DFT results

| compound | space group | method | volume per atom [Å³ per atom] | observed |
|---|---|---|---|---|
| Li3Sb | Fm-3m | DFT-LDA | 16.4 | volume 17.64 Å³/atom (diffraction) |
| V2AuCu | P4mm | r2SCAN meta-GGA | 13.9 | - |